| Compound | Symmetry | Case | Theory | Remark | Result | measured |
|---|---|---|---|---|---|---|
| antimony telluride (Sb2Te3) | - | free-standing 2D crystal, uniaxially strained by +0.8% along a shortest lattice vector | PET-OMat-S (machine-learned potential) | - | lowest optical phonon at the zone centre (negative if imaginary) 44.49 cm⁻¹ | - |
| InGa6AlN8 | Pm | -1% biaxial strain in the (010) plane | PET-OMat-S (machine-learned potential) | - | energy relative to the unstrained cell 2.660 meV/atom; mean in-plane stress, positive in tension -3.513 GPa | - |
| ordered Zr0.4Ti0.6N | R-3m | - | revPBE | - | density of states within about 0.2 eV of the Fermi level 0.394 states/eV per atom | - |
| ordered Hf0.5Zr1.5CN | Cm | - | PET-MAD-S 1.6 (machine-learned potential) | - | shear modulus (Hill average) 159.5 GPa; Young's modulus (Hill average) 386.1 GPa | - |
| ordered Mg0.2Cd0.8S0.2Se0.8 | Imm2 | - | HSE06 | - | theoretical smallest direct gap 1.931 eV | - |
| ZrSi5N8 | I-4 | - | GFN1-xTB (tight binding) | doubtful: the cell is unstable against strain in DFT | bulk modulus 194 GPa | - |
| LuGa2AlO6 | Cm | -3% biaxial strain in the (001) plane | PBE | - | lattice constant a 12.34 Å; lattice constant b 3.063 Å; lattice constant c 6.071 Å; density 6.491 g/cm³; mean distance to the nearest neighbour 1.859 Å; shortest distance from O to its first shell of neighbours 1.774 Å | - |
| rock salt hafnium nitride | - | - | PBEsol+SOC | - | density of states within about 0.2 eV of the Fermi level 0.308 states/eV per atom; mean Fermi velocity 10.62 10⁵ m/s | - |
| ordered GeS0.5Te0.5 | Pm | - | PBEsol | - | volume 24 Å³/atom | - |
| L12 LuAl3 | - | - | PBEsol | - | lattice constant a 4.165 Å; density 5.883 g/cm³; mean distance to the nearest neighbour 2.945 Å; shortest distance from Lu to its first shell of neighbours 2.945 Å; longest distance from Lu to its first shell of neighbours 2.945 Å | a = 4.19 Å |
| Ca2ZrSnO6 | I4/m | - | PBE | - | volume 13 Å³/atom | - |
| ordered Sc0.5In0.5N | P-3m1 | ε_[0001] = -2.4%, uniaxial | PBE | doubtful | mean electronic relative permittivity 10.13; long-wavelength refractive index (mean over directions) 3.183 | - |
| bismuth oxyselenide (Bi2O2Se) | I4/mmm | - | HSEsol | - | theoretical smallest direct gap 2.174 eV | - |
| ordered Sn0.5Si0.5O2 | C2/m | - | r2SCAN | - | formation energy -2.2 eV/atom | - |
| ordered Mg0.4Cd0.6Te | R3m | uniaxial strain ∥ [0001]: +2%, transverse dimensions constant | r2SCAN | - | theoretical band gap 1.6 eV | Mg0.4Cd0.6Te (alloy, F-43m): band gap = 2.35 eV (film, 5 K) |
| nickel monosilicide (NiSi) | Pmmn | - | PBEsol | - | density of states within about 0.2 eV of the Fermi level 0.273 states/eV per atom; mean Fermi velocity 5.899 10⁵ m/s; energy relative to the P213 structure -42.90 meV/atom | - |